Computed values

Crystal; Symmetry; Method; Formation energy [eV/atom]; expt.
CrO2; I4/m; DFT-r2SCAN; -2.10; CrO2 (P42/mnm): formation enthalpy = -585 kJ/mol, or -2.02 eV/atom
rhombohedral ordered Sn0.5Ge0.5S; R3m; DFT-r2SCAN; -0.28; -
tetragonal Te4TlY; I4/mcm; r²SCAN+rVV10; -0.82; -
Gd2Ti2O7; Fd-3m; DFT-r2SCAN; -3.59; formation enthalpy = -3823 kJ/mol, or -3.602 eV/atom (high-temperature oxide melt solution calorimetry)
orthorhombic CoOsRe3; Pmma; DFT-r2SCAN; -0.01; -
orthorhombic GeNb; Pnma; DFT-r2SCAN; -0.27; -
orthorhombic Ge5Li3Mg; Amm2; DFT-r2SCAN; -0.09; -
tetragonal O4Sb2Zn; P42/mbc; DFT-r2SCAN; -1.48; -
orthorhombic ordered Mg0.5Zn0.5AlSbTe; Pmn21; DFT-r2SCAN; -0.53; -
triclinic Bi3Ir8S2Sb5Se6; P1; DFT-r2SCAN; -0.46; -
WP; P-6m2; DFT-r2SCAN; -0.43; -
Fe7Ga5Al19; R-3; DFT-r2SCAN; -0.15; -